First-principles data

Formula; Symmetry; System; Theory; Remark; Result; measured
PtS; P42/mmc; at 5 GPa; HSE06@PBE; -; computed VBM–CBM gap 1.5 eV; PtS (P42/mmc) at ambient pressure: optical gap 0.8 eV (300 K, direct)
chalcopyrite-type LiPN2; -; under uniaxial strain of +1% in the [100] direction; HSE06@PBE; -; computed minimum direct energy gap 5.989 eV; -
zinc-blende CdSe; F-43m; -0.5% biaxial strain in the (001) plane; DFT (PBEsol); -; "crystal density 5.666 g cm⁻³; mean distance to the closest neighbouring atom 2.631 angstrom; smallest first-neighbour distance of selenium 2.631 angstrom; longest center-to-vertex distance in the Se coordination polyhedron 2.631 angstrom; strain perpendicular to the (001) plane 0.721 %"; unstrained CdSe (zinc blende, F-43m): density 5.66 g/cm³
Ti2RuCu; P4mm; -; DFT (PBEsol); -; lowest zone-center optical phonon frequency (negative if imaginary) 151.9 1/cm; -
Li3Sb; Fm-3m; +3.6% shear strain between [001] and [110]; r2SCAN meta-GGA; doubtful: differences from other cells or methods may come from unequal k-meshes, smearings or other settings; m_e* 0.36 m_e; -
Nb2CSi; #187; -; PET-OMAD-S (machine-learned potential); without LO-TO splitting; highest phonon wavenumber at q = 0 (without LO–TO splitting) 610 1/cm; -
CrB-type calcium monosilicide; #63; pressurized to 6 GPa; r2SCAN meta-GGA; -; "electronic density of states near the Fermi level (within about 0.2 eV) 0.367 states/eV per atom; directionally averaged bare plasma frequency 2.830 eV; direction-averaged ρλ 28.73 10⁻¹⁶ Ω m²"; -
cubic dirubidium selenide; -; +1.5% isotropic strain within the (001) plane; SevenNet-0 (machine-learned potential); -; mean atomic volume 46 A^3/atom; unstrained Rb2Se (Fm-3m): volume 42.97 Å³/atom (diffraction)
wurtzite zinc(II) oxide; -; +1.2% isotropic strain within the (0001) plane; DFT (PBEsol); -; "Voigt–Reuss–Hill shear modulus 40.39 GPa; isotropic Young's modulus in the Voigt–Reuss–Hill (VRH) scheme 110.5 GPa; C11 200.1 GPa; C12 120.3 GPa; C13 105.2 GPa"; "unstrained ZnO (P63mc): Young's modulus 123.5 GPa (ceramic, pore-free), C11 210 GPa (single crystal), C13 106.1 GPa (300 K); unstrained ZnO (zincite, P63mc): shear modulus 46.3 GPa (single crystal, 298 K, constant electric field), C12 120 GPa (single crystal, 298 K)"
CaCd2As2; #164; -; r2SCAN meta-GGA; -; hole effective mass (harmonic mean over directions) 0.139 m_e; -
wurtzite AlN; P63mc; -1% biaxial strain in the (0001) plane; GW (G₀W₀@PBEsol); -; computed minimum direct energy gap 6.006 eV; unstrained AlN (adamantine, P63mc): band gap 6.2 eV (300 K)
InCu; P4/nmm; -; DFT (PBE); -; "electronic density of states near the Fermi level (within about 0.2 eV) 0.380 states/eV per atom; Fermi velocity averaged over the Fermi surface 11.12 10⁵ m/s"; -
D022 VAl3; I4/mmm; at 12 GPa; r2SCAN meta-GGA; -; "lattice parameter a 3.649 angstrom; unit cell dimension c 8.026 angstrom; crystal density 4.099 g cm⁻³; mean distance to the closest neighbouring atom 2.580 angstrom; smallest first-neighbour distance of aluminum 2.580 angstrom; longest center-to-vertex distance in the Al coordination polyhedron 2.712 angstrom"; VAl3 (D022, I4/mmm) at ambient pressure: a = 3.78, c = 8.321 Å
NaPCO; #160; -; r2SCAN meta-GGA; doubtful; mean atomic volume 20 A^3/atom; -
titanium (Ti); #191; -; r2SCAN meta-GGA; -; intrinsic resistivity at 300 K 57 micro-ohm cm; Ti (phase not stated): resistivity 42 μΩ cm (293 K, pure bulk)
fluorite-type PtGa2; Fm-3m; -2% biaxial strain in the (110) plane; DFT (PBEsol); -; mean atomic volume 17 A^3/atom; unstrained PtGa2 (Fm-3m): volume 17.21 Å³/atom (diffraction)
TiGeSi; #43; -; PW91; doubtful: it includes the strain energy of another functional's geometry; E_form -0.4 eV per atom; -
ScInN2; R3m; -0.8% biaxial strain in the (0001) plane; DFT (PBEsol); -; "Voigt–Reuss–Hill shear modulus 44.98 GPa; isotropic Young's modulus in the Voigt–Reuss–Hill (VRH) scheme 122.5 GPa; C11 236.1 GPa; C12 120.2 GPa; C13 95.09 GPa"; -
NbRu2; #139; fixed MoRu2 cell; PW91; -; computed VBM–CBM gap 0.0 eV; -
clausthalite (lead(II) selenide); -; -; DFT (PBEsol); -; mean atomic volume 28 A^3/atom; volume 28.45 Å³/atom (120 K, diffraction)
fcc copper; -; -; DFT (PBEsol); -; compression modulus 165 GPa; bulk modulus 138 GPa (293 K)
Li2PdSb; #216; -; PET-OMAD-S (machine-learned potential); -; compression modulus 71 GPa; -
wurtzite MgSe; P63mc; -; MACE-MPA-0 (machine-learned potential); -; E − E_rocksalt -19.65 meV/atom; -
CdPbSnSe3; #156; -; LAK; doubtful; m_e* 0.32 m_e; -